Calculated properties

compound, symmetry, method, cell volume per atom [Å^3/atom], expt.
SnAuCuAg, "Pmmm, orthorhombic", r2SCAN+rVV10, 17.1, -
indium vanadate (InVO4), "Cmcm, orthorhombic", PET-MAD-S 1.6+D3(BJ) (machine-learned potential), 13.4, volume = 13.53 Å³/atom (diffraction)